First-principles data

Task: estimate the DFT (LDA) result for Ag2Ga2SSe3 [C2].
Answer: direction-averaged hole mass m_h (harmonic mean) 0.138 m_e

Q: What does MACE-MPA-0+D3(BJ) (machine-learned potential) give for wolframite-type MgMoO4 [P2/c]?
A: The bulk modulus B is 134 GPa.

Task: estimate the hybrid DFT (HSE06) result for Br_Cl (site 5 of 5) in Li4CuCl5 [R3m] (dopant: Br, 20%).
Answer: calculated width of the largest electronic gap close to E_F 3.614 eV and calculated HOMO-LUMO energy gap ΔE_HL 3.614 eV

Q: What does PET-OMat-S (machine-learned potential) give for La2Ni2Au [Cmmm]?
A: The E_f is -0.55 eV per atom.

Task: estimate the DFT (LDA) result for Ti_Zn⁰ in HfTiZn2 [P4/mmm] (supercell size: 32 atoms) (remark: doubtful: the moment doesn't fit the electron count, so bands are partly filled on this k-mesh).
Answer: M_tot per cell 1.456 μB and largest local magnetic moment (spin contribution) 0.869 μB

Q: What does DFT-PBEsol give for Pt_Cu⁰ (next to 3 Au, 3 Cu and 6 Pt) in Pt3Au2Cu4 [C2/m] (relative to the pure elements, supercell of 36 atoms)?
A: The ΔE_f is 0.14 eV.

Task: estimate the hybrid DFT (HSE06) result for Cd3Hg2SeTe4(11-20) surface [R3m] (6.8 Å thin film).
Answer: average nearest-neighbor distance 2.738 Å, vertical distance between the film's topmost and bottommost nuclei 5.050 Å and shortest interatomic contact 2.598 Å

Q: What does rev-vdW-DF2 give for Al_Sn (next to 6 Nb and 6 Sn) in Nb3TiC2Sn2 [P3m1] (on 1 of 8 sublattice sites)?
A: The density of electronic states g(E) within roughly 0.4 eV on either side of the Fermi level is 0.525 states/eV per atom.

Q: What does DFT (r2SCAN) give for the (010) surface of Mg2NiGa3 [Cmcm] (4.2 Å film)?
A: The average nearest-neighbor distance is 2.572 Å, the vertical distance between the film's topmost and bottommost nuclei is 2.893 Å and the shortest interatomic contact is 2.311 Å.

Q: What does r²SCAN+rVV10 give for Sn_Bi (site 1 of 2) in rhombohedral BaBiO3 [R-3] (on 1 of 6 sublattice sites)?
A: The calculated width of the largest electronic gap close to E_F is 0.631 eV and the calculated HOMO-LUMO energy gap ΔE_HL is 0.000 eV.

Task: estimate the DFT-PBEsol result for Cd5STe4 [I-4m2].
Answer: calculated E_g^dir 0.557 eV

Q: What does DFT (r2SCAN) give for C_i⁰ in TaRhNi2 [Amm2] (relative to the pure elements, supercell of 32 atoms)?
A: The ΔE_f is 1.53 eV.

Q: What does r²SCAN+D3(BJ) give for Sb_Bi (3-fold site) in BiAt [C2/m] (on 1 of 12 sublattice sites)?
A: The substitutional energy is 0.05 eV.

Q: What does DFT-PBEsol give for a (0001)-oriented film of Ti6Al2O (about 9 Å thick, orientation given in the ordered crystal's axes, with tin in place of the outermost titanium)?
A: The density of electronic states g(E) within roughly 0.2 eV on either side of the Fermi level is 0.661 states/eV per atom.

Q: What does DFT (r2SCAN) give for the (110) surface of MnFe4PtNi4 [P4mm] (5.4 Å film)?
A: The density of electronic states g(E) within roughly 0.2 eV on either side of the Fermi level is 0.730 states/eV per atom, the degree of spin polarisation around E_F is -51.21 % and the largest local magnetic moment (spin contribution) is 4.324 μB.

Q: What does HISS give for a two-dimensional structure of WMoSSe3 [P21/m] (4-layer slab)?
A: The EA is 3.72 eV.

Q: What does DFT (r2SCAN) give for the (11-20) surface of LaFe [R-3m] (3.9 Å film) (remark: doubtful)?
A: The surface energy σ is 0.99 J/m^2.

Task: estimate the hybrid DFT (HSE06) result for Cd2Zn2SeTe3 [Pm].
Answer: calculated width of the largest electronic gap close to E_F 1.653 eV and calculated HOMO-LUMO energy gap ΔE_HL 1.653 eV

Task: estimate the HSEsol result for HfZr4CN4 [I4mm] (remark: doubtful).
Answer: density of electronic states g(E) within roughly 0.4 eV on either side of the Fermi level 0.227 states/eV per atom

Q: What does hybrid DFT (HSE06) give for Cd_In in In6Ga2PtO8 [Fm-3m] (on 1 of 12 sublattice sites) (remark: doubtful)?
A: The calculated HOMO-LUMO energy gap ΔE_HL is 0.480 eV.

Q: What does DFT-PBEsol give for a neutral Pt vacancy (site 2 of 5) in TaVPt14 [P4/mmm] (32-atom cell, from the pure elements)?
A: The ΔE_f is 0.77 eV.

Q: What does HISS give for Pd_Pt in SrPt2Cd4 [P42/mnm] (on 1 of 8 sublattice sites)?
A: The density of electronic states g(E) within roughly 0.4 eV on either side of the Fermi level is 0.299 states/eV per atom.

Q: What does PBE0-1/3 give for Ga6PSb3As2 [C2]?
A: The calculated E_gap is 1.82 eV.

Q: What does DFT-PBEsol give for CuAl5(101) surface [P4/mmm] (8.2 Å thin film)?
A: The surface energy σ is 1.19 J/m^2.

Task: estimate the hybrid DFT (HSE06) result for C_i⁰ in Y8PSe4S3 [R-3m] (supercell size: 32 atoms).
Answer: density of electronic states g(E) within roughly 0.4 eV on either side of the Fermi level 0.302 states/eV per atom

Task: estimate the MACE-MPA-0 (machine-learned potential) result for CrSnO4(100) surface [I-4m2] (5.7 Å thin film).
Answer: surface energy σ 0.76 J/m^2

Task: estimate the SevenNet-l3i5 (machine-learned potential) result for Pr2Ni2O3N [Fmmm] (remark: doubtful: it relaxed to a cell whose proportions differ from the given one's by over 8%).
Answer: highest zone-center phonon frequency of the computed cell 801.2 cm^-1

Q: What does DFT-PBEsol give for Sn_Cu in chalcopyrite CuAlSe2 (on 1 of 10 sublattice sites)?
A: The calculated width of the largest electronic gap close to E_F is 0.993 eV and the calculated HOMO-LUMO energy gap ΔE_HL is 0.000 eV.
In experiments on undoped CuAlSe2 (I-42d), the band gap is 2.67 eV (295 K).

Task: estimate the SevenNet-l3i5+D3(BJ) (machine-learned potential) result for InGaTeS5 [P1].
Answer: E_f -0.39 eV per atom

Task: estimate the DFT-PBEsol result for NbW3Mo2 [Imma].
Answer: density of electronic states g(E) within roughly 0.4 eV on either side of the Fermi level 0.473 states/eV per atom, modulus of rigidity (Hill average) 129.0 GPa, E_Hill 336.0 GPa, Poisson's ratio (Hill) 0.303, longitudinal sound speed in the polycrystalline material 5.583 km/s and polycrystalline shear wave velocity 2.970 km/s

Q: What does DFT (r2SCAN) give for Ta2NbW6Al3 [Immm]?
A: The calculated E_gap is 0.00 eV.

Q: What does DFT-PBEsol give for Ti3TaIn2C2(11-20) surface [P3m1] (7.8 Å thin film)?
A: The surface energy σ is 2.52 J/m^2.